* Co2ZnGe (110) surface (#123), 10.0 Å film: HISS theoretical E_gap 0.0 eV
* Sb2CrS6 (#12): r²SCAN+rVV10 theoretical E_gap 0.0 eV
* ordered Cd0.75Zn0.25S0.75Te0.25 (#6): HLE17 theoretical E_gap 1.8 eV
* SrPbSe2 (110) surface (#123), 18.4 Å film: PBEsol theoretical E_gap 1.1 eV
* EuFe2P2 (#139): HSEsol theoretical E_gap 0.0 eV; vs observed: band gap = 0 eV (metallic, no gap)
* SrSbO2Cl (#63): vdW-DF2 theoretical E_gap 3.3 eV
* LiBeAs (11-20) surface (#186), 9.6 Å film: HSE06 theoretical E_gap 1.3 eV
* ordered Mg0.5Zn0.25Cd0.25S (#8): r²SCAN0 theoretical E_gap 4.4 eV
* Co3PdNi2 (101) surface (#123), 7.3 Å film: HSE06 theoretical E_gap 0.0 eV
* ordered Rb0.5K2.5P (11-20) surface (#156), 5.7 Å film: r²SCAN+D3(BJ)-ATM (remark: doubtful: the gap is so narrow that the bands may be crossed or inverted) theoretical E_gap 0.1 eV
* Ta4GaTeSe3S4 (#160): HSE06 theoretical E_gap 0.0 eV
* BaCF (#12): mBEEF theoretical E_gap 3.9 eV
* Ti2In (010) surface (#63), 14.4 Å film: HSEsol theoretical E_gap 0.0 eV
* Sc2Zn2Sn (100) surface (#127), 10.2 Å film: LDA theoretical E_gap 0.0 eV
* Ba2Sr2P2O (#139): LDA theoretical E_gap 0.4 eV
* CoGeO3 (C2/c), (001) surface, 4.9 Å film: HSE06 theoretical E_gap 3.7 eV
* Ga2S2Se (#109): r2SCAN theoretical E_gap 2.9 eV
* MnOF2 (P21/c): PBEsol+DMFT theoretical E_gap 0.0 eV
* fluorite-type PtAl2 (Fm-3m), (311) surface, 14.2 Å film: r2SCAN theoretical E_gap 0.0 eV; vs observed: bulk PtAl2 (Fm-3m): band gap = 0 eV (a metal, no gap)
* MgZnScAs2 (#156): SG4 theoretical E_gap 0.0 eV
* Sr4Ti2MoRuO12 (#139): HSE12s theoretical E_gap 1.4 eV
* Mg3PdAl (#59): HSE06 theoretical E_gap 0.0 eV
* Ag8Ge (#139): LDA theoretical E_gap 0.0 eV
* Ag3Te2 (101) surface (#113), 8.3 Å film: BEEF-vdW theoretical E_gap 0.0 eV